Computed values

Q: What does r²SCAN give for SrAu₂O₄ (I4₁/a)?
A: The atomic volume is 14.0 Å^3/atom.
In experiments on it, the volume is 13.88 Å³/atom (diffraction).

Task: estimate the rev-vdW-DF2 result for SBr₂ (Cc).
Answer: atomic volume 29.4 Å^3/atom

Task: estimate the r²SCAN result for Cd2SiS4 (I-42m).
Answer: net spin moment 0.00 Bohr magnetons per atom

Task: estimate the r²SCAN result for LaNb3O6 (Immm).
Answer: net spin moment 0.10 Bohr magnetons per atom

Q: What does r²SCAN give for MgPtAu₄ (Cm)?
A: The atomic volume is 16.9 Å^3/atom.

Q: What does r²SCAN give for LiSr₃TaO₆ (R-3c)?
A: The ΔEf is -3.08 eV/atom.

Task: estimate the r2SCAN+rVV10 result for MgIn₂S₂ (P-3m1).
Answer: net spin moment 0.00 Bohr magnetons per atom

Task: estimate the HSE result for Ca₄Mn₂RuO₉ (P1).
Answer: HSE06 band gap 1.60 eV

Task: estimate the r2SCAN+rVV10 result for KSrMgF₅ (P4/nmm).
Answer: net spin moment 0.00 Bohr magnetons per atom

Q: What does r2SCAN+rVV10 give for Tl₂Au₂SnS₄ (Ibam)?
A: The atomic volume is 25.1 Å^3/atom.

Q: What does r²SCAN give for LaNi2Zn (R-3m)?
A: The crystal density is 8.25 g/cm^3, the cohesion energy is 3.99 eV/atom and the density of states at the Fermi level is 0.51 per eV per atom.

Q: What does r²SCAN give for LuPa2Sc2Pt5 (P21/m)?
A: The net spin moment is 0.00 Bohr magnetons per atom.

Task: estimate the r²SCAN result for Li₅Ta₂S₇ (Cm) (NSP calculation).
Answer: computed energy gap 0.00 eV

Task: estimate the r2SCAN+rVV10 result for SiClF₃ (P2₁).
Answer: crystal density 2.28 g/cm^3, decomposition energy (negative if stable) 9 meV per atom and cohesion energy 4.67 eV/atom

Q: What does r2SCAN+U give for Ra₅Mn₂O₉ (Imm2)?
A: The atomic volume is 17.3 Å^3/atom.

Q: What does r2SCAN linear response, Monte Carlo give for KNiCoF₆ (P2/m)?
A: The T_N (linear response) is 360 K.

Task: estimate the the Bethe-Salpeter equation (on r2SCAN's bands) result for NaLaS2 (I41/amd).
Answer: Bethe-Salpeter binding energy Eb of the first singlet exciton 0.255 eV

Q: What does r²SCAN give for Y₅Bi₃ (P6₃/mcm)?
A: The atomic volume is 29.1 Å^3/atom.
When Y5Bi3 (Pnma) is measured, the volume is 28.87 Å³/atom (diffraction).

Task: estimate the r2SCAN+rVV10 result for TlI (R-3).
Answer: atomic volume 40.6 Å^3/atom
Experimentally, TlI (Pm-3m) has a volume of 36.99 Å³/atom (diffraction).

Q: What does r²SCAN give for EuHfIr₂Pt₄ (I4/mmm)?
A: The incompressibility is 224 GPa.

Task: estimate the r2SCAN+U result for LiCrMo2O8 (P2).
Answer: maximum local moment m_max 2.34 μ_B, saturation magnetic polarisation Js 0.00 T and ferromagnetic stabilization energy relative to the lowest competing magnetic order -4 meV per magnetic atom
Measurements on LiCrMo2O8 (P-1) find an ordered moment of 2.3 μB (for Cr, low-temperature neutron diffraction).

Q: What does r2SCAN+rVV10 give for YBiS₃ (Pnma)?
A: The ΔEf is -1.44 eV/atom.

Q: What does r²SCAN give for BaMo₃O₃N₂ (Pmna)?
A: The incompressibility is 230 GPa.

Q: What does r2SCANh give for Ca₆GaN₅ (P6₃/mcm)?
A: The atomic volume is 17.2 Å^3/atom.

Task: estimate the r²SCAN result for Tb2Ir2Zn (Immm).
Answer: ΔEf -0.87 eV/atom

Q: What does HSE give for FeGaS₃ (Cmc2₁)?
A: The computed energy gap is 2.33 eV.

Q: What does r²SCAN give for EuAgP (P6₃/mmc)?
A: The maximum local moment m_max is 6.86 μ_B, the saturation magnetic polarisation Js is 1.23 T, the Fermi-level spin polarization magnitude is 100 % and the ferromagnetic stabilization energy relative to the lowest competing magnetic order is 9 meV per magnetic atom.

Task: estimate the GGA-PBE result for Mg₂HfTiO₆ (R3).
Answer: atomic volume 11.1 Å^3/atom

Q: What does r²SCAN give for Ag2FeSnSe4 (I-42m)?
A: The crystal density is 5.58 g/cm^3, the decomposition energy (negative if stable) is 17 meV per atom and the cohesion energy is 3.28 eV/atom.

Task: estimate the r²SCAN result for ordered Hf₀.₅Ti₀.₅O₂ (P2/c).
Answer: net spin moment 0.00 Bohr magnetons per atom

Task: estimate the r2SCAN+rVV10 result for Li5Ho3(CN2)7 (C2/m).
Answer: atomic volume 12.6 Å^3/atom

Q: What does r²SCAN give for Pb₂Ru₂O₇ (P2/c)?
A: The atomic volume is 16.8 Å^3/atom.